[PW91] tetragonal barium metatitanate in #99, +1% biaxial strain in the (001) plane: V/N = 13.4 Å3/atom; vs experiment: unstrained BaTiO3 (P4mm): volume = 12.81 Å³/atom (298 K, diffraction)
[DFT-PBE] tetragonal strontium aluminum tantalate in #123, +1.5% biaxial strain in the (001) plane: V/N = 12.7 Å3/atom
[DFT-PBEsol] cubic diiridium phosphide in #225: elastic tensor component C44 = 54.39 GPa, Hill-averaged Poisson ratio = 0.347, longitudinal wave speed c_L in a polycrystal = 5.249 km/s, transverse sound velocity v_t of the polycrystalline aggregate = 2.538 km/s, Debye characteristic temperature from elastic data = 350.9 K
[MS2] tetragonal stannic fluoride in #139, at 2 GPa: electron band mass = 0.54 mₑ
[GFN1-xTB (tight binding)] orthorhombic Sn₃PbGe₄ in #38 (remark: without LO-TO splitting): highest optical phonon frequency at Γ = 219 1/cm
[DFT-PBE] hexagonal Cd₂MgSe₃ in #186: V/N = 28.9 Å3/atom
[MACE-MPA-0 (machine-learned potential)] trigonal Mg₄GeSiO₈ in #156: elastic tensor component C44 = 65.25 GPa
[DFT-PBEsol] orthorhombic TiZr₂HfO₈ in #21, +3% biaxial strain in the (001) plane: V/N = 13.7 Å3/atom
[DFT-PBEsol] tetragonal Zn₄ThC₄ in #87: E_form = 0.74 eV/atom
[LDA (VWN)] orthorhombic cobalt metal in #69 (remark: not the ground state): density of electronic states g(E) within roughly 0.4 eV on either side of the Fermi level = 2.245 states/eV per atom, largest on-site spin moment = 1.378 Bohr magnetons; vs experiment: Co (P63/mmc): ordered moment = 1.72 μB (for Co, 0 K, neutron diffraction)
[PET-OMat-S (machine-learned potential)] trigonal Bi₂MnCrYb in #156 (remark: doubtful: it relaxed to a cell whose proportions differ from the given one's by over 8%): V/N = 26.5 Å3/atom
[PET-OMAD-S (machine-learned potential)] Ti2CN in R-3m, +2% biaxial strain in the (0001) plane: V/N = 9.8 Å3/atom
[MACE-MPA-0 (machine-learned potential)] rhombohedral HfZn₂SiO₆ in #146: V/N = 10.6 Å3/atom
[DFT (LDA)] cubic perovskite sodium metatantalate: a = 3.925 angstrom, density = 6.920 g/cm^3, avg. NN distance r_NN = 2.125 angstrom, minimum first-shell coordination distance d_min of O = 1.962 angstrom, first-shell O bond distance (max.) = 1.962 angstrom; vs experiment: a = 3.929 Å (cubic perovskite); NaTaO3 (Pnma): density = 7.127 g/cm³ (single crystal)
[PBE+D3] trigonal SnSi₄C₅ in #156: calculated direct band gap = 2.349 eV
[RPBE+D3(BJ)] trigonal AlGa₂As₃ in #156: calculated energy gap = 0.81 eV
[DFT-PBE] half-Heusler lanthanum platinum bismuthide in #216: V/N = 28.2 Å3/atom
[DFT (LDA)] orthorhombic MoHf₃N₄ in #31, +2.4% uniaxial strain along [001], other dimensions held: density of electronic states g(E) within roughly 0.4 eV on either side of the Fermi level = 0.397 states/eV per atom, energy relative to the unstrained structure = 10.20 meV atom⁻¹, σ_uniaxial (tensile > 0) = 12.11 GPa
[HSE06@PBE] monoclinic Au₂AsPO₈ in #5: calculated energy gap = 3.51 eV
[DFT-PBEsol] tetragonal CuAgSc₂Cl₈ in #81: V/N = 27.6 Å3/atom
[PET-MAD-S 1.6 (machine-learned potential)] TiSiC2 in P3m1: lowest zone-center optical phonon frequency (negative if imaginary) = 235.9 1/cm
[PET-OMAD-S (machine-learned potential)] hexagonal tantalum monophosphide in #187: lowest zone-center optical phonon frequency (negative if imaginary) = 364.5 1/cm
[PBEsol0] c-elemental silicon: calculated direct band gap = 4.028 eV; vs experiment: smallest direct gap = 3.4 eV (298 K, at Γ)
[DFT-PBE] Pt3S2Se4 in Cm, +2% uniaxial strain along [001], other dimensions held (remark: doubtful): density of electronic states g(E) within roughly 0.2 eV on either side of the Fermi level = 0.172 states/eV per atom